Na2Ho2B2TeO10 (P21/c): calculated and measured properties

Volume
- calculated, r2SCAN: 11.91 Å³/atom
- lab: 12.03 Å³/atom (293 K, diffraction)